formula, space group, case, experiment, theory, V/N [Å^3/atom]
alpha-Ti, -, -, volume = 17.66 Å³/atom (diffraction), PET-OMAD-S (machine-learned potential), 17
ZnCdSn2O6, "R3, rhombohedral", -, -, PBEsol, 12
InGaB3Sb5, "Cm, monoclinic", -, -, MACE-MPA-0 (machine-learned potential), 23
AuNiIn, "F-43m, cubic", -, -, BEEF-vdW, 21
Nb5In, "P4/mmm, tetragonal", -, -, TM, 18
TlMgZnBO3Br2, R3, -, -, LDA+U, 21
YRuPdSi2, "I-4m2, tetragonal", -, -, AM05, 16
RuPt2, "C2/m, monoclinic", -, -, HSEsol, 14
Mg2CdBN3, "P63/mmc, hexagonal", -, -, LDA, 13
In2Al3As3P2, "Imm2, orthorhombic", -, -, SevenNet-0 (machine-learned potential), 24
MgTaRu2, "Fm-3m, cubic", -, -, PBEsol, 15
IrPt2Cu, "Pmmm, orthorhombic", -, -, r2SCAN, 14
FeB-type TiSi, -, -, -, r2SCAN+D3(BJ), 14
SiGe, "P-4m2, tetragonal", +1% [100] uniaxial strain, -, r2SCAN, 21
PbSi5C6, "Pmm2, orthorhombic", -, -, GFN1-xTB (tight binding), 12
skutterudite IrSb3, -, -, volume = 24.73 Å³/atom (diffraction), SOGGA, 25